First-principles data

VTaO4 (I-4m2, no. 119) was studied in PBEsol, where its a equals 3.873 Å, its c equals 9.656 Å, its calculated density equals 6.784 g/cm^3, its mean nearest-neighbor separation equals 1.975 Å, its shortest V–neighbor distance in the first coordination shell equals 1.981 Å and its longest V bond length in the first coordination shell equals 2.057 Å.

ordered Ga0.75Al0.25P (Cm, no. 8) was studied in r²SCAN, where its a equals 12.80 Å, its b equals 3.859 Å, its c equals 6.683 Å, its calculated density equals 3.679 g/cm^3, its mean nearest-neighbor separation equals 2.362 Å and its conventional unit cell angle β equals 100.0 °.

Within PBE, PbRe2O6 (R-3m, no. 166) is found to have an a of 10.61 Å, a c of 11.31 Å, a calculated density of 9.153 g/cm^3, a mean nearest-neighbor separation of 2.003 Å, a shortest Re–neighbor distance in the first coordination shell of 1.896 Å and a longest Re bond length in the first coordination shell of 2.074 Å. As measured, it has a = 10.37, c = 11.118 Å (rhombohedral phase I, 300 K, hexagonal setting, powder XRD).

ordered In0.4Al0.6P0.4As0.6 (R3m, no. 160) was studied in r²SCAN, where its a equals 4.075 Å, its c equals 50.07 Å, its calculated density equals 4.132 g/cm^3, its mean nearest-neighbor separation equals 2.462 Å, its shortest As–neighbor distance in the first coordination shell equals 2.440 Å and its longest As bond length in the first coordination shell equals 2.642 Å.